DFT results

orthorhombic Si3Ge2Sn (Imm2, no. 44) was studied in r2SCAN, where its V/N equals 23.1 Å^3/atom. Within PBEsol+D3(BJ), Al4SbAs3 (P-43m) is found to have a V/N of 23.8 Å^3/atom. Within PBE, trigonal PbCdTe2 (P3m1, no. 156) is found to have a V/N of 42.2 Å^3/atom. monoclinic GeSi2N4 (P2_1/m, no. 11) (-0.5% biaxial strain in the (010) plane) was studied in GFN1-xTB (tight binding), where its V/N equals 11.7 Å^3/atom. PbZrO3 (P4mm) (+3.6% biaxial strain in the (100) plane) was studied in PBEsol, where its V/N equals 15.0 Å^3/atom. In experiments on unstrained PbZrO3 (Pbam), the volume is 14.25 Å³/atom (300 K, diffraction). Within Stillinger-Weber (force field), rhombohedral ordered Cd0.5Hg0.5S (R3m, no. 160) is found to have a V/N of 25.0 Å^3/atom. Within PBE+D3(BJ), orthorhombic Mo3ReS8 (Pmm2, no. 25) (-1% biaxial strain in the (010) plane) is found to have a V/N of 16.9 Å^3/atom. Within PBE, KLiTa2O6 (R3) is found to have a V/N of 12.9 Å^3/atom. Mg2GeSiN4 (Pc) (+1.2% uniaxial strain along [100]) was studied in PBEsol, where its V/N equals 11.3 Å^3/atom. Within PBE, monoclinic Rb3GaP2 (C2/c, no. 15) is found to have a V/N of 42.1 Å^3/atom. When Rb3GaP2 (Pbca) is measured, the volume is 34.77 Å³/atom (diffraction). orthorhombic K2LiVS4 (Fddd, no. 70) (+2% biaxial strain in the (001) plane) was studied in LDA, where its V/N equals 23.8 Å^3/atom. trigonal Ga3P2As (P3m1, no. 156) was studied in LDA, where its V/N equals 20.4 Å^3/atom. trigonal ZrTaNb4N6 (P3m1, no. 156) (-1.5% biaxial strain in the (0001) plane) was studied in PET-MAD-S 1.6 (machine-learned potential), where its V/N equals 10.6 Å^3/atom. rock salt InN (Fm-3m, no. 225) (at 10 GPa) was studied in LDA, where its V/N equals 11.7 Å^3/atom. When InN (P63mc) at ambient pressure is measured, the volume is 15.39 Å³/atom (diffraction). Pb3Au2O5F2 (I4/mmm) was studied in PBEsol, where its V/N equals 15.4 Å^3/atom. orthorhombic AuGa4 (Ccce, no. 68) was studied in PET-OMat-S (machine-learned potential), where its V/N equals 19.3 Å^3/atom. CaF2-type CoSi2 was studied in PBE, where its V/N equals 12.8 Å^3/atom. When it is measured, the volume is 12.87 Å³/atom (diffraction). wurtzite CdTe (P6_3mc, no. 186) (-1% biaxial strain in the (0001) plane) was studied in PBEsol, where its V/N equals 33.8 Å^3/atom. Experiment gives unstrained CdTe (F-43m) a volume of 34.01 Å³/atom (diffraction). Ge2SiC (R3m) (at 12 GPa) was studied in PBEsol, where its V/N equals 13.8 Å^3/atom. Within PET-OMAD-S (machine-learned potential), rhombohedral HfTa4C5 (R-3m, no. 166) (-0.5% biaxial strain in the (0001) plane) is found to have a V/N of 11.1 Å^3/atom. rhombohedral ordered CdS0.5Se0.5 (R-3m, no. 166) was studied in PBE+D3(BJ), where its V/N equals 21.2 Å^3/atom. Within LDA, orthorhombic TaNb2P3 (Immm, no. 71) is found to have a V/N of 15.6 Å^3/atom. Within MS2, orthorhombic Ga2AlAsSb2 (Imm2, no. 44) (-3% biaxial strain in the (001) plane) is found to have a V/N of 25.6 Å^3/atom. Within SevenNet-l3i5 (machine-learned potential), hexagonal RhCo (P-6m2, no. 187) (-1.2% biaxial strain in the (10-10) plane) is found to have a V/N of 12.4 Å^3/atom. rock-salt SiC (Fm-3m) (+3% biaxial strain in the (001) plane) was studied in PBE, where its V/N equals 8.6 Å^3/atom. Experiment gives unstrained SiC (R3m) a volume of 10.33 Å³/atom (diffraction). Within PBEsol, trigonal Au2In6Bi (P-3m1, no. 164) is found to have a V/N of 26.2 Å^3/atom. Within MACE-MPA-0 (machine-learned potential), cubic ordered GaSb0.75P0.25 (P-43m, no. 215) is found to have a V/N of 27.3 Å^3/atom. Within PBE, alpha-Fe is found to have a V/N of 11.4 Å^3/atom. Measurements on Fe (Im-3m) find a volume of 11.78 Å³/atom (diffraction). NbWMo2 (Pm) (+1.5% biaxial strain in the (001) plane) was studied in PET-OMAD-S (machine-learned potential), where its V/N equals 16.1 Å^3/atom. trigonal InGa2Bi3 (P3m1, no. 156) (+1.6% biaxial strain in the (0001) plane) was studied in SevenNet-l3i5 (machine-learned potential), where its V/N equals 36.2 Å^3/atom. NbMo3N4 (P-6m2) (P-6m2 order with 12% unlike pairs) was studied in r2SCAN, where its V/N equals 10.2 Å^3/atom. CdI2-type SnSe2 (+2.4% biaxial strain in the (0001) plane) was studied in PET-OMAD-S+D3(BJ) (machine-learned potential) (remark: doubtful: it relaxed to a cell whose proportions differ from the given one's by over 8%), where its V/N equals 23.5 Å^3/atom. In the lab, unstrained SnSe2 (P-3m1) shows a volume of 25.64 Å³/atom (diffraction).